Simulation summary

With PBEsol, we obtain for Mn2SiO4 [Pnma] an E_form of -1.92 eV atom⁻¹. As measured, it has a formation enthalpy of -1730.5 kJ/mol, or -2.5622 eV/atom (298 K).
Calculations on MoOCl2 [C2/m] with B3LYP (remark: it relaxed far from the starting structure) yield an E_form of -1.44 eV atom⁻¹. In experiments on it, the formation enthalpy is -126 kcal/mol (298 K).
Calculations on GdVO4 [I41/amd] with rVV10 yield an E_form of -3.20 eV atom⁻¹.
With revPBE, we obtain for Th2Se5 [Pbcn] an E_form of -1.46 eV atom⁻¹.
Calculations on zircon-type YAsO4 [I41/amd] with rev-vdW-DF2 yield an E_form of -2.53 eV atom⁻¹.
With revPBE, we obtain for Be4B [P4/nmm] an E_form of -0.01 eV atom⁻¹. When it is measured, the formation enthalpy is -18.8 kcal/mol (298 K).
Calculations on B11 ZrAg [P4/nmm] with PBEsol yield an E_form of -0.16 eV atom⁻¹.
Calculations on lorándite TlAsS2 with r²SCAN+D3 yield an E_form of -0.33 eV atom⁻¹.
Calculations on A15 Mo3Ga [Pm-3n] with PBE yield an E_form of -0.16 eV atom⁻¹. As measured, it has a formation enthalpy of -66.4 kJ/mol (powder, high-temperature direct synthesis calorimetry).
Calculations on K2Au2SnS4 [P-1] with PBE+D3 yield an E_form of -0.69 eV atom⁻¹.
With BEEF-vdW, we obtain for AgBiP2S6 [P-1] (remark: it relaxed far from the starting structure) an E_form of -0.28 eV atom⁻¹.
With PBEsol, we obtain for filled skutterudite CeRu4Sb12 an E_form of -0.34 eV atom⁻¹.
With HSE06, we obtain for rutile FeF2 an E_form of -2.60 eV atom⁻¹. Experimentally, it has a formation enthalpy of -711.3 kJ/mol (298 K).
With r²SCAN+D4, we obtain for L12 Cu3Au an E_form of -0.03 eV atom⁻¹. In experiments on it, the formation enthalpy is -29 kJ/mol (320 K).
With PBE0, we obtain for MnSO4 [Cmcm] an E_form of -1.73 eV atom⁻¹. When it is measured, the formation enthalpy is -254.6 kcal/mol (298 K, evaluated from literature data).
Calculations on Y-124 (Ba2YCu4O8) with revPBE yield an E_form of -1.53 eV atom⁻¹.
With rVV10, we obtain for Heusler Co2MnSn an E_form of -0.05 eV atom⁻¹. As measured, it has a formation enthalpy of -62.5 kJ/mol, or -0.162 eV per atom (give or take 0.029, at 298 K, by direct synthesis calorimetry).
Calculations on TlInP2Se6 [P-1] with r²SCAN+D4 yield an E_form of -0.39 eV atom⁻¹.
With vdW-DF3-opt2, we obtain for gamma-Si3N4 an E_form of -1.13 eV atom⁻¹. As measured, it has a formation enthalpy of -776 kJ/mol (powder, oxide melt drop solution calorimetry).
Calculations on La3LuSe6 [Pnnm] with rev-vdW-DF2 yield an E_form of -2.04 eV atom⁻¹.
Calculations on Nd3Te4 [I-43d] with LAK yield an E_form of -1.49 eV atom⁻¹.
Calculations on CsSbS2 [P21/c] with PBEsol yield an E_form of -0.75 eV atom⁻¹.
With revTPSS, we obtain for TaFe2 [P63/mmc] an E_form of -0.21 eV atom⁻¹. Experiment gives TaFe2 (P63/mmc) a formation enthalpy of -13.8 kcal/mol (298 K).
Calculations on AlB2-type HfB2 [P6/mmm] with PBEsol yield an E_form of -1.08 eV atom⁻¹. In the lab, HfB2 (P6/mmm) shows a formation enthalpy of -336.2 kJ/mol (hexagonal).